Calculated properties

formula & space group & case & theory & remark & result & expt. \\
\hline
W$_2$Mo$_5$ & C2/m, No. 12 & at p = 7.5 GPa & PBE & - & theoretical energy gap 0.0 eV & - \\
SrHgO$_2$ & Pnma, No. 62 & - & PBE & - & formation energy -1.5 eV atom⁻¹ & - \\
YMn2GeC & Cmcm & spins alternating (100) planes & PBEsol & - & magnetic moment per atom 0.0 μB per atom & - \\
NiPtAsI & P3m1, No. 156 & - & PBEsol & - & near-Fermi-level density of states (DOS, window half-width ≈ 0.2 eV) 0.567 states/eV per atom; mean magnitude of the group velocity on the Fermi surface 3.730 10⁵ m/s & - \\
ZrSiO$_4$ & F-43m, No. 216 & - & WC & - & mean atomic volume 23 Å³ per atom & ZrSiO4 (I41/amd): volume 10.90 Å³/atom (diffraction) \\
CaBSnN & P4/nmm, No. 129 & - & vdW-DF-cx & doubtful: it includes the strain energy of another functional's geometry & formation energy -0.4 eV atom⁻¹ & - \\
NiCdO$_4$ & Imma, No. 74 & - & PBEsol & - & theoretical energy gap 0.0 eV & - \\
TaAs & P-6m2, No. 187 & (0001) in-plane biaxial strain of +3%, no out-of-plane cell relaxation & optB88-vdW & without LO-TO splitting & highest Γ-point phonon frequency 224 cm⁻¹ & TaAs (I41md): highest zone-centre phonon 261 cm⁻¹ (at room temperature, by polarised Raman scattering, on a single crystal) \\
wurtzite InAs & - & -3% isotropic strain within the (0001) plane & PET-OMAD-S (machine-learned potential) & - & strain energy 18.12 meV per atom; avg. in-plane stress (+ = tension) -3.615 GPa & - \\
VMoN2 & P3m1 & -1% biaxial strain in the (0001) plane & MACE-MPA-0 (machine-learned potential) & - & mean atomic volume 9 Å³ per atom & - \\
MgHfTi$_2$ & Pmm2, No. 25 & at p = 8 GPa & PBEsol & - & lattice constant a 2.871 Å; lattice constant b 4.715 Å; unit-cell edge length c 5.157 Å; ρ$_{calc}$ 7.100 g/cm³; average nearest-neighbor distance ⟨d$_{NN}$⟩ 2.871 Å; ⟨d⟩ from the Ti site to its 12 NNs 2.912 Å & - \\
CaNb2O6 & Pbcn & +1.5% biaxial strain in the (001) plane & PBE0@PBE & doubtful: the step to a band edge, which was taken from another method's bands, may not hold here & theoretical energy gap 6.5 eV & - \\
Pb$_2$SnTiO$_6$ & P4mm, No. 99 & - & PBE & without LO-TO splitting & highest Γ-point phonon frequency 723 cm⁻¹ & - \\
IrPtCo$_2$Cu$_2$ & P3m1, No. 156 & +1% [0001] uniaxial strain & SevenNet-l3i5 (machine-learned potential) & - & mean atomic volume 13 Å³ per atom & - \\
Cu$_2$InAlSe$_4$ & P-3m1, No. 164 & +2.25% [11-20] uniaxial strain & GLLB-SC & - & conduction-band effective mass 0.16 m0 & - \\
Ba$_2$TiTaO$_6$ & P4/mmm, No. 123 & +2.4% [001] uniaxial strain & TPSS & - & near-Fermi-level density of states (DOS, window half-width ≈ 0.2 eV) 0.240 states/eV per atom & - \\